First-principles data

When MgCd5Se6 [C222] is calculated with DFT-PBEsol, the me* is 0.08 m_0. When Pt3In [I4/mmm] (+2.4% strain applied along the [110] axis) is calculated with DFT (LDA), the volume is 15.9 Å3/atom. In experiments on unstrained Pt3In (Pm-3m), the volume is 15.86 Å³/atom (diffraction). When CClN [Pmmn] (at 1.5 GPa) is calculated with DFT (LDA), the me* is 0.79 m_0. We ran LAK on ZrMoW [Imma] (remark: doubtful: it includes the strain energy of another functional's geometry) and found that its formation energy per atom is -0.11 eV atom⁻¹. We ran GFN1-xTB (tight binding) on Bi3SbSe2Te4 [Pm] (-1% isotropic strain within the (010) plane) and found that its ΔE vs. the undeformed cell is 1.960 meV atom⁻¹ and its avg. in-plane stress (+ = tension) is -1.171 GPa. When InSnSb [F-43m] is calculated with DFT-HSE06, the volume is 30.7 Å3/atom. We ran SCAN+rVV10 on Cr3Pd [Pm-3n] (remark: doubtful) and found that its density of states within about 0.2 eV of the Fermi energy is 1.384 states/eV per atom. When CrIr3Ru2 [Amm2] (-1% uniaxial strain along [010]) is calculated with DFT-r2SCAN, the density of states within about 0.2 eV of the Fermi energy is 0.737 states/eV per atom, the ΔE vs. the undeformed cell is 2.608 meV atom⁻¹ and the stress along the uniaxial loading direction (positive for tension) is -5.982 GPa.